{"compound": "monoclinic CdZn2Te3", "space_group": "Cc", "method": "r2SCAN+rVV10", "calculated band gap [eV]": 1.56}
{"compound": "bcc Ta", "system": "NSP calculation", "method": "r2SCAN", "volume per atom [Å3/atom]": 18.1, "observed": "Ta (Im-3m): volume = 18.06 Å³/atom (diffraction)"}
{"compound": "tetragonal Sc4PtGa3", "space_group": "I4/mmm", "method": "r2SCAN", "calculated band gap [eV]": 0.00}
{"compound": "Hg2GeF6", "space_group": "R3m", "method": "r2SCAN+rVV10", "volume per atom [Å3/atom]": 19.2}
{"compound": "Ruddlesden–Popper Sr3Ti2O7", "space_group": "I4/mmm", "method": "PBE0", "magnetization M [Bohr magnetons per atom]": 0.00}
{"compound": "tetragonal Zr5Al3", "space_group": "I4/mcm", "system": "(111) slab", "method": "r2SCAN", "work function [eV]": 3.86, "observed": "Zr5Al3 (phase not stated): work function = 3 eV (1550 K, approximate)"}
{"compound": "tetragonal Au3Cd5", "space_group": "I4/mcm", "system": "element: Au", "method": "PBEsol, harmonic", "single-axis r.m.s. vibration amplitude of gold at 298 K calculated with the PBEsol functional [angstrom]": 0.126}
{"compound": "hexagonal Lu2CoAl3", "space_group": "P63/mmc", "method": "r2SCAN", "G [GPa]": 73, "E [GPa]": 175}
{"compound": "HfMoTc", "space_group": "Cmcm", "method": "r2SCAN+rVV10", "G [GPa]": 115, "E [GPa]": 294}
{"compound": "monoclinic MgSbF5", "space_group": "C2/c", "method": "r2SCAN+rVV10", "heat of formation [eV per atom]": -3.02}
{"compound": "orthorhombic CuGaSeS", "space_group": "I212121", "method": "r2SCAN+rVV10", "density [g/cm³]": 5.10, "ΔE vs. competing phases [meV/atom]": 8, "cohesive energy (E_coh) [eV per atom]": 3.86}
{"compound": "Y2O2(O2)", "space_group": "C2/m", "method": "AMSET without the carriers' screening of phonons (r2SCAN's bands fitted to HSE06's, with spin-orbit coupling)", "ratio of POP to total scattering rate for holes in the pristine crystal at T = 600 K [%]": 94, "p-type power factor anisotropy at 600 K (AMSET, best-axis peak over worst-axis value at the same doping)": 6.2, "p-type PF_max (AMSET, best axis, 600 K) [μW/(cm K²)]": 5.6, "AMSET-predicted p-type electrical conductivity at a carrier density of 10¹⁹ cm⁻³ and T = 600 K [S/cm]": 2, "AMSET carrier mobility at a p-type doping level of 10¹⁹ cm⁻³ and T = 600 K [cm²/(V s)]": 1}
{"compound": "orthorhombic Zr2Be2Tl", "space_group": "Cmmm", "method": "r2SCAN", "bulk modulus K [GPa]": 106}
{"compound": "monoclinic SbTeSe3", "space_group": "P21/m", "system": "(110) slab", "method": "r2SCAN+rVV10", "remark": "perhaps lowered by a distortion", "surface formation energy [J m⁻²]": 0.16}
{"compound": "Tl2PbZrS4", "space_group": "C2/c", "method": "an optimally tuned hybrid with spin-orbit coupling", "calculated band gap [eV]": 1.35}
{"compound": "SrCoRuO5", "space_group": "P21/c", "method": "r2SCAN", "maximum on-site magnetic moment [μ_B]": 1.64, "magnetic polarization J [T]": 0.00, "E(lowest non-FM order) − E(FM) [meV per magnetic atom]": -15}
{"compound": "monoclinic SrZnAs2O7", "space_group": "P21/c", "method": "r2SCAN", "density [g/cm³]": 4.55, "ΔE vs. competing phases [meV/atom]": -2, "cohesive energy (E_coh) [eV per atom]": 4.53}
{"compound": "triclinic Lu4Hf3O12", "space_group": "P-1", "system": "(01-1) slab", "method": "r2SCAN", "surface formation energy [J m⁻²]": 1.16}
{"compound": "monoclinic Rb2MoO4", "method": "r2SCANh", "magnetization M [Bohr magnetons per atom]": 0.00}
{"compound": "cubic Cs2TlMoF6", "space_group": "Fm-3m", "method": "r2SCAN+U", "remark": "the magnetic order is undecided", "magnetization M [Bohr magnetons per atom]": 0.30}
{"compound": "monoclinic Sc6Zr2O", "space_group": "C2/m", "method": "r2SCAN", "heat of formation [eV per atom]": -0.66}
{"compound": "cubic Nb3Co", "space_group": "Pm-3n", "system": "(210) slab", "method": "r2SCAN", "surface formation energy [J m⁻²]": 2.59}
{"compound": "Ti2SnO6", "space_group": "P-31m", "system": "gap: HSE06, wavelength: 193, thickness: 500", "method": "r2SCAN with independent particles and HSE06's gap, where absorption reaches 1 per μm", "remark": "by direct transitions alone, 0.71 eV above the indirect gap", "threshold energy hν for an absorption coefficient of 1 per micron [eV]": 4.18}
{"compound": "orthorhombic Sr2CdP2", "space_group": "Cmc21", "system": "(130) slab", "method": "r2SCAN+rVV10", "ionization potential [eV]": 3.43}
{"compound": "Cu5Cr2O10", "space_group": "P-1", "method": "r2SCAN+U", "maximum on-site magnetic moment [μ_B]": 0.67, "magnetic polarization J [T]": 0.00, "E(lowest non-FM order) − E(FM) [meV per magnetic atom]": -74}
{"compound": "Sc2SiTe", "space_group": "R-3m", "method": "Boltzmann equation in r2SCAN", "remark": "without scattering by electrons; metallic, and in good metals electrons carry most of the heat; the lattice part leaves out scattering by electrons, so may be too high", "κe at 300 K (Wiedemann–Franz, r2SCAN) [W/(m·K)]": 34.00, "κph anisotropy ratio (max/min, 300 K, r2SCAN-BTE)": 1.03, "minimum over directions of the lattice thermal conductivity κl at 300 K from r2SCAN Boltzmann transport [W/(m·K)]": 8.75, "average κL (r2SCAN, 300 K) [W/(m·K)]": 8.9}
{"compound": "defect chalcopyrite ZnGa2Se4", "method": "r2SCAN", "Debye velocity vD [km/s]": 2.55, "max. P-wave velocity VP over all directions [km/s]": 4.32, "speed of the slowest acoustic mode in its slowest direction [km/s]": 1.82, "acoustic impedance Z (polycrystal) [MRayl]": 20.4, "amorphous limit of the lattice thermal conductivity at 300 K from the Cahill model [W/(m·K)]": 0.55}
{"compound": "Au6Zn8Sn", "space_group": "R-3", "method": "Meep, on r2SCAN", "dense-line contrast of the mask [%]": 95.0, "mask-induced best-focus difference between two pitches [nm]": 14.7}
{"compound": "cubic Y3Cu3Sb4", "space_group": "I-43d", "method": "PBEsol", "density [g/cm³]": 7.42, "ΔE vs. competing phases [meV/atom]": -36}
{"compound": "orthorhombic NaAg2In5", "space_group": "Immm", "method": "r2SCAN", "heat of formation [eV per atom]": -0.09}
{"compound": "Ag2HgGeTeS3", "space_group": "Cm", "method": "HSE06", "magnetization M [Bohr magnetons per atom]": 0.00}
{"compound": "hexagonal BaErCd4", "space_group": "P6/mmm", "method": "isotropic Eliashberg theory in r2SCAN", "Tc obtained from the isotropic Eliashberg equations with the r²SCAN functional [K]": 0.8}